Simulation summary

Compound & Space group & Case & Theory & Remark & Result & expt. \\
\hline
AuBr & - & Te substituting for Br in a sheet, 25% Te & r²SCAN & doubtful: the cells may differ in a second way, such as a distortion that only some of them made, so their differences needn't come from the stated change & theoretical widest gap near the Fermi level 1.475 eV; theoretical gap between filled and empty levels 0.000 eV & - \\
L12 GaFe₃ (111) & - & d_slab = 6.2 Å & PBE & - & magnetic moment 1.83 μB/atom & - \\
Zn₂Mg₃O₅ (110) & I4/mmm & d_slab = 8.5 Å & MACE-MPA-0+D3(BJ) (machine-learned potential) & - & surface energy 1.14 J/m2 & - \\
B₄Sb₃As & P4̄3m & - & AM05 & - & shear modulus (Hill average) 93.66 GPa; Young's modulus (Hill average) 219.6 GPa; energy of mixing from BSb and BAs in the F-43m structure 42.64 meV/atom; Poisson's ratio (Hill average) 0.172; Vickers hardness (empirical estimate) 14.14 GPa; longitudinal speed of sound in a polycrystal 6.289 km/s & - \\
alpha-quartz germania (0001) & - & d_slab = 9.5 Å & PBEsol & - & ionization potential 8.24 eV & - \\
AlGaIn₂P₄ (112̄0) & P3m1 & d_slab = 8.1 Å & HSE06@PBE & - & theoretical smallest direct gap 2.445 eV & - \\
HfZrSi2O8 & I-4m2 & B substituting for Si (site 2 of 2), 16.7% B & PBE & - & lattice constant a 6.633 Å; lattice constant c 5.951 Å; mean distance from the doped site to its 4 nearest neighbours 1.498 Å; change in volume per atom -1.580 % & - \\
YInScAlO6 & R3 & - & PBE & doubtful: it includes the strain energy of another functional's geometry & formation energy -2.85 eV/atom & - \\
tungstenite (tungsten disulfide) & P6₃/mmc & vanadium substitutional on tungsten, biaxial ε∥ = +2.4% on (0001), doping level 1/8 & PBE+D3(BJ) & - & theoretical widest gap near the Fermi level 0.478 eV; theoretical gap between filled and empty levels 0.000 eV & WS2 (layered van der Waals crystal, P63/mmc): band gap 1.4 eV (300 K, ionic liquid-gated ambipolar transistor transfer curves) \\
Al₄PAs₂Sb & P3m1 & - & r²SCAN & - & volume 23.8 Å³/atom & - \\
SiGe & P1 & neutral point defect V_Ge (site 4 of 4), 32-site supercell & PBEsol & - & mean outward shift of the defect site's first shell of neighbours -0.297 Å; largest shift of a host atom 0.545 Å & - \\
lead iron tantalate & P4/mmm & - & r²SCAN & not the ground state & density of states within about 0.4 eV of the Fermi level 0.081 states/eV per atom; spin polarisation near the Fermi level -43.78 %; largest spin moment on one atom 3.861 μB & Pb2FeTaO6 (alloy, R3m): ordered moment 3.08 μB (for Fe, 10 K, neutron powder diffraction) \\